Calculated properties

r2SCAN gives La2Cu2PbSn [P-6m2, No. 187] (ε_biax = -1.6% in the (0001) plane) a unit-cell parameter a of 4.529 Å, a unit-cell parameter c of 8.486 Å, a ρ of 8.049 g/cm^3, a mean nearest-neighbour distance of 2.863 Å, a minimum distance from Pb to its nearest neighbors of 2.615 Å and a d_max from Pb to its first coordination shell of 2.615 Å. r2SCAN gives KAg2AsCl6 [R-3, No. 148] (remark: doubtful) a hole effective mass m_h* harmonically averaged over directions of 2.759 m_e. r2SCAN gives CoNi2Sn8 [P-1, No. 2] a volume of 21.7 Å3/atom. PBEsol gives NaCl [R3m, No. 160] (ε_biax = +3% in the (11-20) plane) a volume of 29.8 Å3/atom. Measurements on unstrained NaCl (Fm-3m) find a volume of 21.99 Å³/atom (293 K, diffraction). BEEF-vdW gives AgAuSn8 [C222] a formation energy of 0.01 eV atom⁻¹. r2SCAN predicts that CoAg4Cu3 [P3m1, No. 156] has a unit-cell parameter a of 2.749 Å, a unit-cell parameter c of 17.78 Å, a ρ of 9.716 g/cm^3, a mean nearest-neighbour distance of 2.672 Å, a minimum distance from Co to its nearest neighbors of 2.749 Å and a d_max from Co to its first coordination shell of 2.754 Å. r2SCAN predicts that Pb3GeTeSSe2 [C2/m] (on the lattice of Pb3SnTeSSe2) has a CBM effective mass of 0.18 m_e. HSE06+D3 predicts that C12H10Cl2ZnN2O4 [P-1, No. 2] (uniaxial ε_[100] = +3%, ε_⊥ = 0) has a calculated direct band gap of 4.004 eV, a strain energy per atom of 0.565 meV/atom and a uniaxial stress (tension positive) of 0.886 GPa. MACE-MPA-0 (machine-learned potential) gives phi-AgIn2 ([110] axis strained uniaxially by +1.5%) a volume of 23.4 Å3/atom. In experiments on unstrained AgIn2 (I4/mcm), the volume is 22.17 Å³/atom (diffraction). MACE-MPA-0 (machine-learned potential) gives Ti3Co2Cu [P-3m1] a formation energy of -0.27 eV atom⁻¹. LAK predicts that CaIn2Sb [P4/mmm, No. 123] has a formation energy of -0.40 eV atom⁻¹. CAM-B3LYP gives Rb2LiMnH6 [P-3m1] a largest local magnetic moment (spin contribution) of 1.722 μB. r2SCAN predicts that Co7Ni2Cu [P3m1, No. 156] has a total magnetic moment per atom of 1.39 μB/atom. GFN1-xTB (tight binding) predicts that Ti7Te [Fm-3m] (at 12 GPa) has a volume of 17.0 Å3/atom. optB86b-vdW predicts that ZrS3 [Cmcm, No. 63] (at 3 GPa) has a calculated band gap E_g of 0.76 eV. As measured, ZrS3 (ZrSe3 type, P21/m) at ambient pressure has an optical gap of 2.08 eV (single crystal, indirect exciton gap, E perpendicular to b, optical absorption). vdW-DF-cx predicts that Hf2Co3NiSi4 [P-4m2] has a total magnetic moment per atom of 0.03 μB/atom. LDA predicts that SrAlBr6 [Fm-3m] has an electronic density of states near the Fermi level (within about 0.2 eV) of 0.989 states/eV per atom. MS-B86bl gives Nb6FeBi2 [P-62m, No. 189] (ε_biax = -4.5% in the (11-20) plane, all other strains zero) a calculated band gap E_g of 0.00 eV. r²SCAN+D4 predicts that Na2UO4 [Pbam] (+3% shear strain between [010] and [100]) has an average electronic part of the relative permittivity of 3.579 and a mean long-wavelength refractive index of 1.892. HISS+SOC predicts that IAtCl2 [P-1] has a CBM effective mass of 1.05 m_e. HISS predicts that Ba2IrO6 [Fm-3m] has an electronic density of states near the Fermi level (within about 0.2 eV) of 0.546 states/eV per atom. optB88-vdW gives an atomically thin sheet of SnO2 an electron affinity of 6.52 eV. r²SCAN50 gives GeS2 [P42/nmc] (at 2 GPa) a calculated direct band gap of 5.231 eV. RPA@r²SCAN gives ZrSnPtS6 [P3m1, No. 156] a formation energy of -0.97 eV atom⁻¹. SCAN gives Yb2AgAuIn4 [Amm2, No. 38] ([010] axis strained uniaxially by +3%) (remark: 4f levels left out) a calculated band gap E_g of 0.00 eV. vdW-DF3-opt1 gives IrMo4Al5 [P4/mmm, No. 123] an electronic density of states near the Fermi level (within about 0.2 eV) of 0.625 states/eV per atom. PET-OMat-S (machine-learned potential) predicts that PbGe4SiN8 [I-4, No. 82] (remark: without LO-TO splitting) has a top zone-centre optical mode of 841 1/cm. HSE06 gives SiSn [P-3m1, No. 164] a lowest zone-centre optic mode frequency (negative when imaginary) of 49.66 1/cm. PET-OMat-S+D3(BJ) (machine-learned potential) gives AuGaBrI3 [P1, No. 1] (remark: without LO-TO splitting) a top zone-centre optical mode of 256 1/cm. PBEsol gives Sr2In6Sn [P-3m1, No. 164] a volume of 27.8 Å3/atom. PBEsol gives Fe2C [I4/mcm, No. 140] (at 12 GPa) a change in cell volume of -4.004 %. HSE06 gives InGaAs2 [R-3m, No. 166] (ε_biax = +0.75% in the (11-20) plane) an electronic density of states near the Fermi level (within about 0.2 eV) of 0.461 states/eV per atom and an average Fermi velocity of 8.508 10⁵ m/s.